Within HSE, Sc4C2F in R-3m is found to have a computed band gap of 0.00 eV. A Ga atom occupying a Si lattice site (Ga_Si) (site 1 of 2) in SnSiGe2 in P-4m2 (substituted fraction x = 1/8) was studied in r2SCAN+SOC (remark: doubtful: it includes the strain energy of another functional's geometry), where its substitution energy equals -0.02 eV. Within r²SCAN, a Pt atom occupying a Be lattice site (Pt_Be) in beta-BeO (substituted fraction x = 1/32) is found to have a computed widest gap near the Fermi level of 2.653 eV and a computed gap between filled and empty levels of 1.014 eV. In experiments on undoped BeO (P63mc), the band gap is 10.4 eV. Within MACE-MPA-0 (machine-learned potential), a C atom occupying a N lattice site (C_N) (next to 2 Nb and 4 Zr) in zirconium titanium niobium nitride (Zr2TiNb2N5) in I4mm (substituted fraction x = 1/25) is found to have a substitution energy of 1.18 eV. Within GGA-PBEsol, Ca8PN4 in F-43m is found to have a density of states within about 0.4 eV of the Fermi level of 0.196 states/eV per atom, a shear modulus (Hill average) of 9.88 GPa, a Young's modulus (Hill average) of 27.86 GPa, an elastic constant C11 of 56.64 GPa, an elastic constant C12 of 49.50 GPa and an elastic constant C44 of 18.95 GPa. The (100) surface of Ca3Ir2B in C2/c (4.5 Å film) was studied in GGA-PBEsol, where its surface energy equals 1.01 J/m². A 2D form of Hf3S4SeTe in Cm (layer count 1) was studied in LDA (remark: doubtful: it includes the strain energy of another functional's geometry), where its formation energy equals -1.43 eV per atom. The (110) surface of Y-Sc-Cu compound YScCu in I4mm (14.1-Å-thick slab) was studied in SOGGA, where its density of states within about 0.2 eV of the Fermi level equals 1.325 states/eV per atom. Within r2SCAN+rVV10, the (100) surface of Sc-Mn-Rh compound Sc2MnRh3 in Cmmm (8.7-Å-thick slab) is found to have a surface energy of 2.20 J/m². yttrium scandium bismuth telluride (Y2Sc2BiTe3) in Cmmm was studied in r²SCAN, where its density of states within about 0.4 eV of the Fermi level equals 0.650 states/eV per atom, its shear modulus (Hill average) equals 31.15 GPa, its Young's modulus (Hill average) equals 80.23 GPa, its energy of mixing from Sc4BiTe3 and Y4BiTe3 in the Cmmm structure equals 22.17 meV/atom, its Poisson's ratio (Hill average) equals 0.288 and its longitudinal speed of sound in a polycrystal equals 4.057 km/s. The (100) surface of zirconium manganese boride (ZrMn2B2) in I4/mmm (6.7-Å-thick slab) was studied in HISS (remark: doubtful), where its work function equals 4.10 eV. Within HSE, the (010) surface of Ba3SiI2 in Fddd (6.9 Å film) is found to have a surface energy of 0.26 J/m². Within LDA, a neutral missing Se atom (V_Se) (site 3 of 3) in WSe6ICl6 in P-1 (28-site supercell) is found to have a density of states within about 0.4 eV of the Fermi level of 0.580 states/eV per atom. A neutral missing Ga atom (V_Ga) in zirconium gallium antimonide (Zr4GaSb) in P4/mcc (24-site supercell) was studied in GGA-PBEsol, where its density of states within about 0.4 eV of the Fermi level equals 0.731 states/eV per atom. A Ge atom occupying an As lattice site (Ge_As) in a sheet of AsP (dopant: Ge, 25%) was studied in GGA-PBEsol (remark: doubtful), where its work function equals 4.98 eV. Pb substituting for Cu in BaCu2GeSe4 in P3121 (1 in 6) was studied in HSE, where its computed widest gap near the Fermi level equals 0.829 eV and its computed gap between filled and empty levels equals 0.000 eV. Experiment gives undoped BaCu2GeSe4 (P3121) an optical gap of 1.91 eV (at an unstated temperature).